First-principles data

formula  symmetry  method  mean atomic volume [Å³/atom]  observed
Li4CuCl5  P63mc  r²SCAN+rVV10  19.8  -
O3-NaTiS₂  -  r2SCAN meta-GGA  18.5  volume 17.87 Å³/atom (diffraction)
CsNa₂Ag₃P₂  R3̄m  r2SCAN meta-GGA  24.6  -
LuNiSn4  Cmcm  r2SCAN meta-GGA  22.5  -
K₄HfO₄  C2/c  r2SCAN meta-GGA  19.6  -
CuSiPS  Pmn21  r2SCAN meta-GGA  17.7  -
Li₂CuAlP₂  I4̄2d  r2SCAN meta-GGA  14.9  -
KSrAs  Pnma  r²SCAN+rVV10  33.4  -